DFT results

When orthorhombic intermetallic SmCoSn2 in Cmcm is calculated with GGA-PBE (remark: 4f levels left out), the theoretical k-mesh bandgap (can be wider than the actual bandgap, values under 0.1 eV given as 0) is 0.00 eV.

When RuIrAgCu in P3m1 is calculated with MACE-MPA-0 (machine-learned potential), the minimum optical phonon frequency ω_min at the Γ point (imaginary modes negative) is 49.41 cm⁻¹.

We ran GGA-PBEsol on trigonal ordered Hg0.25Cd0.75S0.5Se0.5 in P3m1 and found that its average volume per atom is 27 Å³ per atom.

When orthorhombic zinc telluride in Cmcm is calculated with GGA-PBEsol (remark: doubtful), the crystallographic density Dx is 6.998 g/cm³. In experiments on ZnTe (F-43m), the density is 5.636 g/cm³ (300 K).

When zincite (zinc oxide) (+1.5% uniaxial strain along [11-20]) is calculated with GW (G0W0@PBE), the theoretical minimum direct band gap is 1.954 eV. Experiment gives unstrained ZnO (P63mc) a band gap of 3.2 eV (bulk).

When Lu2TiAlO6 in Fm-3m is calculated with SevenNet-l3i5 (machine-learned potential) (remark: without LO-TO splitting), the highest Γ-point phonon frequency is 922 cm⁻¹.

When a two-dimensional structure of nickel chloride (+1.2% biaxial strain in its plane) is calculated with GGA-PBEsol, the electron affinity (EA) is 5.4 eV.

We ran GGA-PBE on WMoCo2Al4 in Pmm2 (remark: not the ground state) and found that its average volume per atom is 14 Å³ per atom.

We ran PET-OMat-S (machine-learned potential) on monoclinic Pt3PdGe2Si2 in Pm (remark: without LO-TO splitting) and found that its highest Γ-point phonon frequency is 370 cm⁻¹.

We ran PET-OMat-S (machine-learned potential) on B1 germanium carbide (-3% biaxial strain in the (001) plane) and found that its minimum optical phonon frequency ω_min at the Γ point (imaginary modes negative) is -245.1 cm⁻¹.

We ran DFT-LDA on orthorhombic ordered In0.8Al0.2P0.4Sb0.6 in Imm2 (+0.5% biaxial strain in the (001) plane) and found that its average volume per atom is 29 Å³ per atom.

When TiSiC2 in P63mc (+1.5% biaxial strain in the (0001) plane) is calculated with GGA-PBEsol, the directionally averaged hole effective mass (harmonic mean) is 0.743 m0, the strain energy is 4.704 meV/atom and the average of the two in-plane principal stresses (tension taken as positive) is 4.641 GPa.

When willemite-II Si3N4 in I-43d (+2% biaxial strain in the (001) plane, other dimensions held) is calculated with GGA-PBEsol, the minimum optical phonon frequency ω_min at the Γ point (imaginary modes negative) is 271.7 cm⁻¹, the orientationally averaged electronic relative permittivity εr,∞ is 4.817, the long-wavelength index of refraction (isotropic average) is 2.195 and the birefringence Δn (ne − no) is -0.008. Experiment gives unstrained Si3N4 (P63/m) an electronic permittivity of 4. Experiment gives unstrained Si3N4 (phase not stated) a refractive index of 2.017 (at 589 nm).

When monoclinic ordered WGe0.25Si1.75 in Pm is calculated with PET-OMat-S (machine-learned potential) (remark: without LO-TO splitting), the highest Γ-point phonon frequency is 419 cm⁻¹.

We ran r²SCAN on rhombohedral intermetallic Co3Ag3Sn2 in R3m (spins ferromagnetic) and found that its mean density of states in a window of roughly ±0.2 eV centred on EF is 0.664 states/eV per atom, its spin polarisation of the electronic states near the Fermi level is -56.46 % and its largest on-site spin moment is 1.957 μ_B.

We ran rigid-ion Morse (force field) on trigonal ordered Ge0.5Si0.5O2 in P321 (-2.4% biaxial strain in the (0001) plane) and found that its strain energy is 8.316 meV/atom and its average of the two in-plane principal stresses (tension taken as positive) is -2.549 GPa.

We ran r²SCAN on SnWO5 in Pmn21 (-1.5% biaxial strain in the (010) plane) and found that its theoretical minimum direct band gap is 1.517 eV.

When NbOS in Cmmm (on the lattice of NbOSe) is calculated with GGA-PBE, the mean nearest-neighbor separation is 2.216 Å and the average distance from the S site to its 3 nearest neighbors is 2.564 Å.

When rhombohedral scandium gallium magnesium oxide (ScGaMgO4) in R3m is calculated with DFT-LDA, the theoretical electronic band gap is 3.3 eV.

We ran GGA-PBE on monoclinic ordered AlP0.5As0.5 in Pm (+0.8% uniaxial strain along [010]) and found that its strain energy is 0.485 meV/atom and its uniaxial stress (tension positive) is 0.900 GPa.

When Te3MoO12 in Im-3m is calculated with PET-OMat-S (machine-learned potential), the average volume per atom is 14 Å³ per atom.

We ran GGA-PBE on HfZrSi2O8 in C222 (+1% uniaxial strain along [100]) (remark: doubtful) and found that its minimum optical phonon frequency ω_min at the Γ point (imaginary modes negative) is 54.74 cm⁻¹.

When B3NAs2 in Imm2 is calculated with GFN1-xTB (tight binding) (remark: doubtful), the me* is 0.56 m0.

When orthorhombic calcium cerium copper oxide (CaCeCuO4) in Aem2 (+0.5% biaxial strain in the (001) plane) is calculated with DFT-LDA, the longest Ca bond length in the first coordination shell is 2.653 Å and the lattice strain Δd/d0 of the (001) planes is -0.459 %.